DFT results

compound; space group; case; observed; theory; remark; atomic volume [Å3/atom]
Cd3Mg3S5Te; P3m1; -; -; r²SCAN0; -; 25.2
Ba3Lu2O7; I4/mmm; -; -; r²SCAN; -; 16.7
Zr2ScFe3Pt6; C2/m; -; -; r²SCAN; -; 15.5
CaSb2; Cmcm; -; -; LDA; -; 26.2
Ag2HgGeSSe3; Cm; -; -; PBEsol; -; 24.9
CaAuAs; P-6m2; +4.5% uniaxial strain along [1-100]; -; optPBE-vdW; -; 23.8
VTaCSe2; P3m1; -; -; HSE06+D3(BJ); -; 14.9
LuSc3S4F4; I4mm; +2.25% biaxial strain in the (110) plane; -; SevenNet-0+D3(BJ) (machine-learned potential); -; 14.4
LiThNTe; R-3m; -; -; r²SCAN; -; 21.6
Ti2NiH2; I4/mmm; -; -; HISS; doubtful: it relaxed to a cell whose proportions differ from the given one's by over 8%; 9.4
rock-salt CdS; -; +0.5% uniaxial strain along [110]; unstrained CdS (F-43m): volume 24.81 Å³/atom (diffraction); r²SCAN; -; 20.4
Os3As2; P-3m1; -; -; PBEsol; -; 15.3
GeSnSTe; C2/m; -; -; PBEsol; -; 24.6
InGa2AlO6; R-3; -; -; MS-B86bl; doubtful: the cell isn't fully relaxed; 10.8
Ga2Se2S3; C2/m; -; -; r²SCAN+D3(BJ); -; 22.7
In2B5P3As4; R3m; -; -; PBEsol; -; 15.7
Cs2Sn2Br5Cl; Pmc2_1; -; -; HSE06; -; 37.8
GeS2; I-42d; -1.2% biaxial strain in the (110) plane; unstrained GeS2 (I-42d): volume 22.88 Å³/atom (diffraction); PBEsol; -; 23.2
CaHN; Pnma; -; -; LDA; -; 10.8
Ba2AuAlO4; P4/mmm; -; -; PBEsol; -; 15.3
TaNbBi2; Pmm2; -1% biaxial strain in the (010) plane; -; r²SCAN; -; 22.8
Sc2Co3Ga; R-3m; at 10 GPa; -; r²SCAN+SOC; -; 13.1
BaSrTiTe2Se2; P2_1; -; -; HSE06; -; 34.6
InAl3AsSb3; P3m1; -; -; PBEsol; -; 28.8
antiperovskite Sr3PbO; Pm-3m; -; volume 27.32 Å³/atom (diffraction); SevenNet-l3i5 (machine-learned potential); -; 28.5
CaMgPCl; R-3m; -; -; PET-OMAD-S+D3(BJ) (machine-learned potential); -; 22.0
Y10CuAu; I4/mmm; -; -; PBEsol; -; 27.9
Fe6AlGaSi4; I4/mmm; +3% uniaxial strain along [001]; -; r²SCAN; -; 10.7
Cu3AsS4; P-43m; at 0.5 GPa; Cu3AsS4 (Pmn21) at ambient pressure: volume 18.46 Å³/atom (diffraction); SevenNet-0 (machine-learned potential); -; 18.4
Ag2CuSbSe4; I-4; -; -; HSE06; -; 26.1
HfCoNiSi3; R3m; -1% biaxial strain in the (0001) plane; -; LDA; -; 13.9
CoAl4; R-3m; -; -; EAM (force field); -; 15.5